{"formula": "Pb2SSeTe2", "sg": "C2/m", "xc": "rSCAN", "remark": "doubtful: it includes the strain energy of another functional's geometry", "E_form [eV atom⁻¹]": -0.1}
{"formula": "NbWS2Te2", "sg": "P3m1", "case": "+2.4% axial strain along [1-100] at fixed cross-section", "xc": "PBEsol", "calculated band gap [eV]": 0.0}
{"formula": "Y2Ga3AlN6", "sg": "Cm", "xc": "r²SCAN", "average Ga-site bond length (6 nearest neighbors) [angstrom]": 2.402}
{"formula": "CaFeO2", "sg": "P4/mmm", "xc": "PBEsol", "mean atomic volume [A^3/atom]": 11, "observed": "volume = 12.69 Å³/atom (diffraction)"}
{"formula": "HfZr2TiO8", "sg": "I-42m", "case": "-2% biaxial strain in the (110) plane", "xc": "PBEsol", "mean atomic volume [A^3/atom]": 11}
{"formula": "berndtite (tin disulfide)", "sg": "P-3m1", "case": "-3.6% axial strain along [1-100] at fixed cross-section", "xc": "PBE+D3(BJ)", "E_strained − E_unstrained [meV/atom]": 12.30, "uniaxial tensile stress (negative in compression) [GPa]": -5.014}
{"formula": "Rb2ScAgCl6", "sg": "P4/mmm", "xc": "HSEsol", "calculated band gap [eV]": 3.1}
{"formula": "Al3B2P2As3", "sg": "R3m", "case": "-3% equibiaxial strain in (11-20)", "xc": "PBE", "mean atomic volume [A^3/atom]": 18}
{"formula": "TeSiO4", "sg": "Cmmm", "xc": "PBE+D3", "remark": "doubtful: it includes the strain energy of another functional's geometry", "E_form [eV atom⁻¹]": -1.4}
{"formula": "lithium monoboride (LiB)", "sg": "P6_3/mmc", "xc": "PBEsol", "mean atomic volume [A^3/atom]": 11}
{"formula": "FeSi-type osmium monosilicide", "case": "+1% equibiaxial strain in (111)", "xc": "PBE", "mean atomic volume [A^3/atom]": 14, "observed": "unstrained OsSi (P213): volume = 13.22 Å³/atom (diffraction)"}
{"formula": "Y2NiMnO6", "sg": "P-6m2", "xc": "MACE-MPA-0 (machine-learned potential)", "mean atomic volume [A^3/atom]": 13}
{"formula": "SnGeO4", "sg": "P-3m1", "xc": "r2SCAN+rVV10", "calculated density [g cm⁻³]": 5.885, "average distance from each atom to its closest neighbor [angstrom]": 2.013, "cell parameter a [angstrom]": 3.042, "lattice parameter c [angstrom]": 8.992, "average O-site bond length (3 nearest neighbors) [angstrom]": 2.013}
{"formula": "KLaTi2O6", "sg": "P4/mmm", "case": "-3% equibiaxial strain in (100)", "xc": "PET-OMat-S (machine-learned potential)", "E_strained − E_unstrained [meV/atom]": 26.55, "mean in-plane normal stress in the tension-positive convention [GPa]": -12.37}
{"formula": "SnGeSi4", "sg": "P-1", "xc": "GFN1-xTB (tight binding)", "mean atomic volume [A^3/atom]": 24}
{"formula": "β-manganese dioxide", "case": "-1.5% equibiaxial strain in (001), other strain components zero", "xc": "PET-OMat-S (machine-learned potential)", "E_strained − E_unstrained [meV/atom]": 5.905, "mean in-plane normal stress in the tension-positive convention [GPa]": -6.760}